First-principles data

Formula, Space group, Theory, Remark, Mean atomic volume [Å3/atom], measured
Ba2AgSb, Fm-3m, DFT-PBE, -, 36.4, -
ZnAlInSe₄, #82, PET-OMat-S+D3(BJ) (machine-learned potential), -, 25.0, -
ordered Zr₀.₅Ti₀.₅Si₂, #59, PET-OMat-S (machine-learned potential), -, 15.6, -
KMnFeAs2, Cmme, DFT-PBEsol, -, 19.1, -
BiLaO₃, #161, PET-OMat-S (machine-learned potential), -, 17.5, -
ordered In₀.₇₅Ga₀.₂₅P, #215, SCAN, -, 24.2, -
Bi2Sb4Te9, Cm, r2SCAN+D3(BJ), -, 33.5, -
ordered In₀.₈Al₀.₂As, #8, PET-OMat-S (machine-learned potential), -, 28.4, -
PtCuAl₄, #97, PET-MAD-S 1.6 (machine-learned potential), -, 15.3, -
Co2CSe, Pmn21, MACE-MPA-0 (machine-learned potential), -, 11.9, -
LuGaAl₆O₁₂, #146, DFT-PBE, -, 9.5, -
ordered Hg₀.₅Mg₀.₅Se₀.₅Te₀.₅, #160, DFT-PBE, -, 31.9, -
FeCoNi, #107, MACE-MPA-0 (machine-learned potential), -, 11.3, -
Y2InGaAl2N6, P1, SevenNet-0 (machine-learned potential), -, 13.9, -
hexagonal Lu₂O₃, -, DFT-r2SCAN, -, 12.7, Lu2O3 (I213): volume = 14.02 Å³/atom (diffraction)
M'-DyTaO₄, -, MACE-MPA-0 (machine-learned potential), not the ground state, 12.6, volume = 12.36 Å³/atom (diffraction)